When SnPtRuSc (I-4m2) is calculated with PBEsol (remark: without LO-TO splitting), the highest zone-center phonon frequency is 264 cm-1.
We ran HSE06 on ZnCu6Mo (P4/mmm) (remark: without LO-TO splitting) and found that its highest zone-center phonon frequency is 235 cm-1.
We ran PBEsol on Ni4PdCo (Cmmm) (+1.5% biaxial strain in the (001) plane) (remark: without LO-TO splitting) and found that its highest zone-center phonon frequency is 274 cm-1.
When Ag2CuAsO4 (I-4) is calculated with r2SCAN (remark: without LO-TO splitting), the highest zone-center phonon frequency is 733 cm-1.
When EuGe2-type BaSi2 is calculated with r2SCAN (remark: without LO-TO splitting), the highest zone-center phonon frequency is 402 cm-1. In experiments on BaSi2 (orthorhombic, Pnma), the highest zone-centre phonon is 486 cm⁻¹ (film, Raman microscopy).
When SnCaAg2Cl6 (R3) is calculated with PBEsol (remark: without LO-TO splitting), the highest zone-center phonon frequency is 229 cm-1.
When hexagonal SnNi3 (-1.2% uniaxial strain along [1-100]) is calculated with MACE-MPA-0 (machine-learned potential) (remark: without LO-TO splitting), the highest zone-center phonon frequency is 246 cm-1.
We ran r2SCAN on chalcostibite CuSbS2 (+3.6% uniaxial strain along [100]) (remark: without LO-TO splitting) and found that its highest zone-center phonon frequency is 334 cm-1. In experiments on CuSbS2 (chalcostibite, Pnma), the highest zone-centre phonon is 335 cm⁻¹ (film, Raman).
We ran HSE06 on Ni2La2GeAs (P-6m2) (remark: without LO-TO splitting) and found that its highest zone-center phonon frequency is 223 cm-1.
When ZnAl2SnP4 (I-42m) (on the lattice of ZnAl2SnAs4) is calculated with PET-OMAD-S (machine-learned potential) (remark: without LO-TO splitting), the highest zone-center phonon frequency is 363 cm-1.
We ran r2SCAN on AlV2 (I4/mmm) (remark: without LO-TO splitting) and found that its highest zone-center phonon frequency is 356 cm-1.
When ordered Ba0.2Ca0.8Te (C2/m) is calculated with r2SCAN (remark: without LO-TO splitting), the highest zone-center phonon frequency is 194 cm-1.
We ran r2SCAN on RuLaBa2O6 (R-3) (+1.5% biaxial strain in the (0001) plane) (remark: not the ground state; without LO-TO splitting) and found that its highest zone-center phonon frequency is 721 cm-1.
When AuNCO (Cmcm) is calculated with r2SCAN+D3(BJ) (remark: without LO-TO splitting), the highest zone-center phonon frequency is 2237 cm-1.
When GaAl2Ag3Au3Y3 (Imm2) (+3.6% uniaxial strain along [001], other dimensions held) is calculated with PET-MAD-S 1.6 (machine-learned potential) (remark: without LO-TO splitting), the highest zone-center phonon frequency is 201 cm-1.
When In2Al2PSb3 (R3m) (-3% biaxial strain in the (0001) plane) is calculated with r2SCAN (remark: without LO-TO splitting), the highest zone-center phonon frequency is 417 cm-1.
When PdPt2Bi2 (R-3m) is calculated with SevenNet-0 (machine-learned potential) (remark: without LO-TO splitting), the highest zone-center phonon frequency is 133 cm-1.
When CaS2 (Immm) is calculated with MACE-MPA-0 (machine-learned potential) (remark: without LO-TO splitting), the highest zone-center phonon frequency is 445 cm-1.
We ran r2SCAN on CuCa2O4 (I4/mmm) (on the lattice of Sr2CuO4) (remark: without LO-TO splitting) and found that its highest zone-center phonon frequency is 564 cm-1.
When InAgTe2 (R-3m) is calculated with PET-OMAD-S (machine-learned potential) (remark: without LO-TO splitting), the highest zone-center phonon frequency is 124 cm-1. As measured, InAgTe2 (I-42d) has a highest zone-centre phonon of 168 cm⁻¹ (far-infrared reflectivity).
When Au4V (I4/mmm) is calculated with PBEsol (remark: without LO-TO splitting), the highest zone-center phonon frequency is 251 cm-1.
When CuAl2-type Ta2Ni (I4/mcm) (-3% biaxial strain in the (001) plane) is calculated with PBEsol (remark: without LO-TO splitting), the highest zone-center phonon frequency is 313 cm-1.
When Hg6S5Se (Pmm2) is calculated with r2SCAN (remark: without LO-TO splitting), the highest zone-center phonon frequency is 271 cm-1.
We ran SevenNet-0 (machine-learned potential) on OsRbF6 (R-3) (on the lattice of KOsF6) (remark: without LO-TO splitting) and found that its highest zone-center phonon frequency is 609 cm-1.